Computed values

Task: estimate the TM result for orthorhombic Ru3Ga2B2 in Cmmm, No. 65.
Answer: formation energy from the elements -0.3 eV per atom

Q: What does r2SCAN meta-GGA give for tetragonal HfCo4Ge3 in I4/mmm, No. 139 (remark: doubtful: it relaxed to a cell whose proportions differ from the given one's by over 8%)?
A: The net magnetization is 0.5 Bohr magnetons per atom.

Task: estimate the r2SCAN meta-GGA result for tetragonal Fe5RhPt2 in I4/mmm, No. 139.
Answer: net magnetization 2.0 Bohr magnetons per atom

Q: What does PET-OMAD-S (machine-learned potential) give for Sc2Pd4ZnIn in C2?
A: The transverse sound velocity vt of the polycrystalline aggregate is 1.837 km/s and the ΘD (elastic) is 244.2 K.

Task: estimate the GGA-PBEsol result for chalcopyrite ZnSiAs2 (-3.6% biaxial strain parallel to (110), zero out-of-plane strain).
Answer: strain energy per atom 35.22 meV/atom and mean in-plane stress σ∥ (positive = tensile) -7.746 GPa

Q: What does r2SCAN meta-GGA give for tetragonal ScAgSe2 in P-42_1m, No. 113?
A: The formation energy from the elements is -1.3 eV per atom.

Task: estimate the DFT-LDA result for trigonal Ge2PbS3 in P-3m1, No. 164.
Answer: cell volume per atom 21 Å3/atom

Task: estimate the TM result for ZnBiP in P3m1.
Answer: formation energy from the elements 0.1 eV per atom

Q: What does HISS+SOC give for tetragonal LaAu2Li2 in I4/mmm, No. 139?
A: The computed Eg is 0.0 eV.

When C10H8 (P21/c) is measured, the formation enthalpy is 78.53 kJ/mol (298.15 K, combustion calorimetry).
Q: What does vdW-DF3-opt2 give for monoclinic C10H8 in P2_1/c, No. 14?
A: The formation energy from the elements is 0.0 eV per atom.

Q: What does GGA-PBEsol give for scheelite LiLuF4?
A: The formation energy from the elements is -3.7 eV per atom.

Task: estimate the DFT-LDA result for tetragonal Ti2ZrGeO8 in I-42m, No. 121.
Answer: computed Eg 2.7 eV

Q: What does GGA-PBEsol give for ZrTi3Si3Ge in Pm (+1.8% shear strain between [100] and [010])?
A: The computed Eg is 0.0 eV.

As measured, Ca2SiO4 (P21/c) has a volume of 12.32 Å³/atom (diffraction).
Task: estimate the rMS-RPBEl result for K2NiF4-type Ca2SiO4.
Answer: cell volume per atom 11 Å3/atom

Task: estimate the HSE06 hybrid DFT result for orthorhombic Pb4SSeTe2 in Imma, No. 74 (Imma ordering, 46% unlike pairs).
Answer: cell volume per atom 31 Å3/atom

Q: What does HSE06 hybrid DFT give for hexagonal Mg2ZnBN3 in P6_3/mmc, No. 194 (under biaxial strain of -2.25% in the (0001) plane)?
A: The effective mass of electrons is 0.29 m0.